Simulation summary

Cd3Cu4O7 (Imm2, #44) | r2SCAN | volume 11.6 Å³ per atom
YSc2N3 (Immm, #71), P = 4 GPa | r2SCAN | lowest optical phonon at the zone centre (negative if imaginary) 182.7 cm⁻¹
Ga4As3Sb (R3m, #160), -2.4% (0001) biaxial strain | r2SCAN | lattice constant a 3.994 Å | lattice constant c 40.55 Å | density 5.561 g/cm³ | mean distance to the nearest neighbour 2.457 Å | shortest distance from As to its first shell of neighbours 2.438 Å | longest distance from As to its first shell of neighbours 2.456 Å
Sr2ZrSnO6 (P4/mbm) | PBE | energy relative to the I4/m order 8.973 meV/atom
InB3N2As2 (Imm2, #44) | PBE+D3(BJ) (remark: doubtful) | electron effective mass 0.67 electron masses
ZrNbC2 (P4/mmm), on the lattice of TiNbC2 | PBE | mean distance to the nearest neighbour 2.204 Å | mean distance from the Zr site to its 6 nearest neighbours 2.206 Å
B1 NaCl | PBE | lattice constant a 5.685 Å | density 2.113 g/cm³ | mean distance to the nearest neighbour 2.842 Å | shortest distance from Na to another atom 2.842 Å; vs measured: a = 5.63 Å (NaCl type, 298 K), density 2150 kg/m³, or 2.15 g/cm³ (halite, mineral cement in sandstone)
AlCNi3 (Pm-3m, #221), -2.25% (001) biaxial strain | LDA | density of states within about 0.2 eV of the Fermi level 0.380 states/eV per atom | energy relative to the unstrained cell 17.62 meV/atom | mean in-plane stress, positive in tension -13.04 GPa
Sr2HfRuO6 (I4/m, #87), +2.4% uniaxial deformation along [110], cell otherwise fixed | revPBE | magnetic moment 0.20 μB per atom
SrPbTi2O6 (I-42m, #121) | LDA (remark: doubtful: it includes the strain energy of another functional's geometry) | formation energy -3.10 eV per atom
Sn (Pm-3m, #221), initial space group R-3m | r2SCAN | density 6.888 g/cm³ | mean distance to the nearest neighbour 3.059 Å | lattice constant a 3.059 Å | shortest distance from Sn to another atom 3.059 Å; vs measured: Sn (β (white, body-centred tetragonal), I41/amd): density 7.29 g/cm³
diamond cubic Si | GFN1-xTB (tight binding) | bulk modulus 84 GPa; vs measured: bulk modulus 98 GPa (diamond)
Al3As2Sb (Imm2, #44), +0.8% uniaxial strain parallel to [100] | PBEsol (remark: without LO-TO splitting) | highest zone-center phonon 349 cm⁻¹
quartz (SiO2) (P3221, #154), -0.8% (0001) biaxial strain | PBE0@PBE | calculated smallest direct gap 8.640 eV; vs measured: unstrained SiO2 (P42/mnm): optical gap 8.75 eV (single crystal, 290 K, optical absorption threshold)
SnZr2S6, isolated sheet | r2SCAN | calculated smallest direct gap 1.434 eV
CoNiF4 (I4/mcm, #140) | PBE+U | volume 10.8 Å³ per atom